Within HSE06 hybrid DFT, a slab cut parallel to the (0001) plane of Mg2CuAl (approximately 13 Å thick, indexed in the ordered unit cell, with Ca on the outermost Mg sites) is found to have a density of states N(E) averaged over approximately E_F ± 0.2 eV of 0.441 states/eV per atom.

A neutral Mn vacancy in MnO2 (Fd-3m) (24-atom cell) was studied in DFT-LDA (remark: not the ground state), where its total magnetization of the cell equals 17 Bohr magnetons and its largest on-site spin moment equals 2.874 Bohr magnetons.

In experiments on Ni3Se2 (R32), the volume is 15.22 Å³/atom (diffraction). Within DFT (PBEsol), heazlewoodite-type trinickel diselenide is found to have a mean atomic volume of 14.5 Å³ per atom.

The Ga_Co defect (site 5 of 5) in IrCo14Ni (P4/mmm) (1 out of 28) was studied in DFT (PBEsol), where its density of states N(E) averaged over approximately E_F ± 0.4 eV equals 1.208 states/eV per atom, its degree of spin polarisation around E_F equals -48.21 % and its largest on-site spin moment equals 1.745 Bohr magnetons.

The V_Rb (q = 0) defect (10-fold site) in Rb3NiF7 (P4/mbm) (44-atom supercell) was studied in DFT (PBEsol), where its total magnetization of the cell equals 1 Bohr magnetons and its largest on-site spin moment equals 0.237 Bohr magnetons.

Within rVV10, a sheet of Re2STe3 (P-1) (1 layer) is found to have an ionization energy of 4.94 eV.

The (100) surface of NaFeF3 (sodium iron trifluoride) (Pnma) (slab thickness = 5.7 Å) was studied in r2SCAN meta-GGA, where its E_surf equals 0.52 J m⁻².

Within r²SCAN+SOC, a neutral Sc-on-Hf antisite in Sc3Hf2ZrN6 (C2/m) (36-atom cell, from the pure elements) (remark: doubtful: it includes the strain energy of another functional's geometry) is found to have a formation enthalpy of -0.69 eV.

Within DFT (PBEsol), CoAuSn4 (R-3m) is found to have a density of states N(E) averaged over approximately E_F ± 0.2 eV of 0.430 states/eV per atom, a VRH shear modulus G of 25.67 GPa, an E_VRH of 70.34 GPa, an elastic tensor component C11 of 123.9 GPa, an elastic tensor component C12 of 72.20 GPa and an elastic tensor component C13 of 76.57 GPa.

The (100) surface of Ta2InSe2S2 (Imm2) (5.1 Å film) was studied in HSE06 hybrid DFT (remark: doubtful: it includes the strain energy of another functional's geometry), where its E_surf equals 0.89 J m⁻².

NaAlPo2 (I4/mcm) was studied in DFT (PBEsol), where its a equals 8.334 angstrom, its c-axis length equals 6.951 angstrom, its density equals 6.438 g/cm³, its average distance from each atom to its closest neighbor equals 2.932 angstrom and its smallest interatomic separation equals 2.750 angstrom.

The As_Sb (q = 0) defect (site 3 of 3) in Al7As4Sb3 (Cm) (supercell size: 28 atoms, reference: pure elements) was studied in PET-OMAD-S (machine-learned potential), where its formation enthalpy equals -0.61 eV.

the BaAl2Te4(101) surface (P4/nbm) (slab thickness = 13.1 Å) was studied in WC (remark: doubtful: it includes the strain energy of another functional's geometry), where its E_surf equals 0.53 J m⁻².

A 2D sheet of SnSe2 (tin(IV) selenide) was studied in HSE06 hybrid DFT, where its theoretical widest gap in the density of states around E_F equals 1.483 eV and its theoretical energy separation between the highest filled and lowest empty states equals 1.483 eV.

The Zr_Ca defect in Ca2MnPd3As4 (P-4m2) (1 out of 8) was studied in r2SCAN meta-GGA, where its a equals 4.146 angstrom, its c-axis length equals 11.00 angstrom, its ⟨d_NN⟩ (dopant site, 16-fold coordination) equals 3.272 angstrom and its ΔV/V (per-atom volumes) equals -1.415 %.

Within MEAM (force field), Cr2Fe5 (I4/mmm) is found to have an elastic tensor component C44 of 109.5 GPa, a ν (Hill average) of 0.290, a polycrystalline longitudinal sound velocity of 6.151 km s⁻¹, a speed of sound (shear waves, polycrystal) of 3.347 km s⁻¹ and a Debye temperature from elastic wave velocities of 488.4 K.

Within HSE06 hybrid DFT, the (110) surface of B2PAs (I-42d) (11.5 Å film) is found to have an E_surf of 1.90 J m⁻².

CaHfAg2Sb4 (P4mm) was studied in DFT (PBEsol), where its density of states N(E) averaged over approximately E_F ± 0.4 eV equals 0.381 states/eV per atom.

Pb substituting for Sb in TiPd5Sb (P4/mmm) (1 in 4) was studied in HSE06 hybrid DFT, where its density of states N(E) averaged over approximately E_F ± 0.4 eV equals 0.347 states/eV per atom.

Within SCAN+rVV10, a neutral W-on-Li antisite in Li2WF6 (P-31m) (27-atom cell) is found to have a density of states N(E) averaged over approximately E_F ± 0.4 eV of 0.708 states/eV per atom.

Within HSE06 hybrid DFT, the (010) surface of BaMgO2 (Pnma) (8.7 Å film) is found to have an E_vac − E_CBM of 1.23 eV.

Within HSE06 hybrid DFT, Sc2MnRh3 (Cmmm) is found to have a net magnetic moment μ of 0.77 μB/atom.

Within HSE06 hybrid DFT, NaLuS2 (sodium lutetium sulfide) (I4_1/amd) is found to have a theoretical bandgap of 3.18 eV.

Within r2SCAN meta-GGA, the V_Mn (q = 0) defect (site 2 of 2) in MgMn2P2O8F2 (P-1) (30-atom supercell) is found to have a total magnetization of the cell of 3 Bohr magnetons and a largest on-site spin moment of 3.385 Bohr magnetons.